DFT results

Experiment gives HgSe (F-43m) a volume of 27.98 Å³/atom (diffraction). We ran r²SCAN+D4 on zincblende mercury selenide and found that its mean atomic volume is 29.2 A^3/atom.